DFT results

Experimentally, CoNi (Fm-3m) has an ordered moment of 1.8 μB (for Co, neutron diffraction). With DFT (LDA), we obtain for CoNi in R-3m an electronic DOS in a window of about ±0.4 eV centered on the Fermi energy of 1.182 states/eV per atom, a spin polarization ratio near the Fermi energy of -66.66 % and a maximum site-projected spin moment of 1.650 μ_B. With DFT-r2SCAN, we obtain for CrNiO₃ in R3̄, rhombohedral a total magnetic moment per atom of 0.8 μB/atom. Calculations on Au₂GaAl₃ in Pmmm, orthorhombic with PET-OMat-S (machine-learned potential) (remark: without LO-TO splitting) yield a highest optical phonon frequency at Γ of 282 cm-1. As measured, PtSi (Pnma) has a volume of 14.95 Å³/atom (diffraction). Calculations on orthorhombic PtSi with DFT-PBE yield a volume per atom of 15 Å3/atom. Calculations on YLuAl₂O₆ in P3̄m1, trigonal (P = 10 GPa) with DFT-PBE yield a volume per atom of 11 Å3/atom. Calculations on HfWO₅ in Pmn2₁, orthorhombic (P = 4 GPa) with DFT-PBE yield a volume per atom of 14 Å3/atom. In experiments on AgCl (Fm-3m), the volume is 21.33 Å³/atom (diffraction). Calculations on rocksalt AgCl with DFT-r2SCAN yield a volume per atom of 21 Å3/atom. Calculations on Li2TaVO6 in R3 with DFT-PBEsol yield a volume per atom of 10 Å3/atom. Calculations on stishovite (SiO₂) (uniaxial [110] strain of -3.6%, laterally clamped) with BKS (force field) yield an E_strain of 25.10 meV per atom and a uniaxial stress (+ tensile, − compressive) of -30.96 GPa. Calculations on BiSbO4 in Cmmm with vdW-DF-cx yield an average electron effective mass of 0.37 m0. With DFT-r2SCAN, we obtain for ZnCdGaAl₃O₈ in R3m, rhombohedral an average electron effective mass of 0.32 m0. Calculations on Pb₂ZrTiO₆ in P4mm, tetragonal with DFT-PBE yield an a-axis lattice constant of 5.666 angstrom, a crystallographic density Dx of 7.582 g cm⁻³ and a ⟨dNN⟩ of 2.045 angstrom.